Calculated properties

ordered CdS0.5Te0.5 [P-4m2, #115] by LDA+U -> atomic volume 28.3 Å³ per atom
AuIn intermetallic [Cmmm, #65], external pressure of 3 GPa by PBEsol -> density of states within about 0.2 eV of the Fermi energy 0.255 states/eV per atom, mean carrier speed at the Fermi energy 13.56 10⁵ m/s
fcc Co by PBEsol -> elastic tensor component C12 192.6 GPa, elastic tensor component C44 162.6 GPa, maximum local spin moment 1.612 Bohr magnetons, ν_VRH 0.293, isotropic aggregate VP 6.421 km s⁻¹, speed of sound (shear waves, polycrystal) 3.474 km s⁻¹ [lab value: C12 160 GPa (298 K), C44 92 GPa (298 K), Poisson's ratio 0.337 (β (fcc), 298 K); Co (P63/mmc): transverse speed of sound 3.1 km/s (293 K); Co (cubic close-packed (fcc), nanocrystalline, Fm-3m): ordered moment 1.8 μB (film, 21.6 nm, for Co, 300 K, SQUID magnetometry); Co (fcc + hcp): longitudinal speed of sound 5.749 km/s (polycrystal, cast, mixed 33% fcc and 67% hcp)]
ordered Hg0.5Mg0.5Se [P3m1, #156] by HSEsol -> calculated smallest valence-to-conduction band gap at the same k-point 1.055 eV
Ca6SnGeO2 [P4/mmm, #123], P4/mmm-type order, 67% pairs of dissimilar atoms by PBEsol -> atomic volume 21.1 Å³ per atom
GeSi2N4 [R3m, #160], external pressure of 2.5 GPa by LDA -> lattice parameter along the a axis 5.536 angstrom, c-axis length 13.63 angstrom, crystallographic density Dx 5.090 g cm⁻³, mean nearest-neighbor separation 1.830 angstrom, shortest Ge nearest-neighbour distance 1.835 angstrom, d_max from Ge to its first coordination shell 1.954 angstrom
VFe intermetallic [Pm-3m, #221], lattice fixed to that of VRu by LDA -> bulk modulus B 114 GPa [lab value: unstrained VFe (Pm-3m): bulk modulus 176 GPa (ultrasonic pulse-echo)]
RuFeAl2 intermetallic [P4/mmm, #123], external pressure of 4 GPa by PBEsol (remark: doubtful) -> magnetic moment per atom 0.20 μ_B/atom
Rb2CaSnIBr5 [Pmmm, #47] by PBEsol -> CBM effective mass 0.20 m_0
rock-salt InN by MS2 (remark: doubtful: the gap is so narrow that the bands may be crossed or inverted) -> calculated bandgap energy 0.09 eV [lab value: InN (phase not stated): band gap 0.7 eV (approximate, revised value)]
ordered Ga0.125Al0.875As [P-4m2, #115], ε_biax = +2% in the (001) plane by r2SCAN -> lattice parameter along the a axis 8.194 angstrom, c-axis length 5.562 angstrom, crystallographic density Dx 3.816 g cm⁻³, mean nearest-neighbor separation 2.474 angstrom, shortest Al nearest-neighbour distance 2.473 angstrom, d_max from Al to its first coordination shell 2.477 angstrom
trigonal Te, ε_biax = -2.25% in the (0001) plane by r²SCAN+rVV10 -> min. optical phonon freq. at Γ (imag. as negative) 86.15 cm⁻¹
BaTiAg2Sb4 (barium titanium silver antimonide) [P4mm, #99] by PET-OMAD-S (machine-learned potential) -> atomic volume 24.8 Å³ per atom
rutile TiO2 [P42/mnm], -0.5% biaxial strain in the (001) plane by r2SCAN (remark: without LO-TO splitting) -> highest phonon wavenumber at q = 0 (without LO–TO splitting) 821 cm⁻¹ [lab value: unstrained TiO2 (P42/mnm): highest zone-centre phonon 828 cm⁻¹ (300 K, polarised Raman)]
Sr2GaTaO6 (strontium gallium tantalum oxide) [I4/m, #87], ε_biax = -0.5% in the (001) plane by PET-OMat-S+D3(BJ) (machine-learned potential) -> atomic volume 12.4 Å³ per atom [lab value: unstrained Sr2GaTaO6 (I4/m): volume 12.27 Å³/atom (298 K, diffraction)]
ordered Sn0.25Ge0.75Te [Cm, #8], ε_biax = +2.4% in the (001) plane by MACE-MPA-0 (machine-learned potential) -> strain energy 3.865 meV/atom, average in-plane stress (tensile positive) 0.847 GPa
cubic perovskite LiNbO3 by GW (G0W0 from LDA) -> calculated bandgap energy 2.83 eV [lab value: LiNbO3 (R3c): optical gap 3.8 eV (single crystal, approximate, absorption edge at 330 nm)]
rock-salt GdBi, ε_biax = +1.6% in the (111) plane by PET-OMat-S (machine-learned potential) -> atomic volume 33.5 Å³ per atom
BaAl2ZrO6 (barium aluminum zirconium oxide) [R32, #155] by PBEsol -> lattice parameter along the a axis 5.350 angstrom, c-axis length 13.12 angstrom, crystallographic density Dx 5.796 g cm⁻³, mean nearest-neighbor separation 1.997 angstrom, shortest Al nearest-neighbour distance 1.871 angstrom, d_max from Al to its first coordination shell 2.020 angstrom
ordered AlAs0.5Sb0.5 [R3m, #160], ε_biax = -2% in the (11-20) plane by PBE -> atomic volume 26.0 Å³ per atom
Bi2WO6 (bismuth tungsten oxide) [Cmce, #64], uniaxial strain ε = +1% along [001] by PBEsol (remark: doubtful) -> CBM effective mass 0.31 m_0
RbCsMg2F6 (rubidium cesium magnesium fluoride) [P4/mmm, #123] by PBE0@PBE -> calculated bandgap energy 10.03 eV
GaAl2PAs2 [P3m1, #156], external pressure of 6 GPa by GFN1-xTB (tight binding) -> atomic volume 20.5 Å³ per atom
Pb4SnSe5 (lead tin selenide) [I4/mmm, #139], ε_biax = +1% in the (001) plane by PBE -> out-of-plane strain ε⊥ for the (001) orientation -0.205 %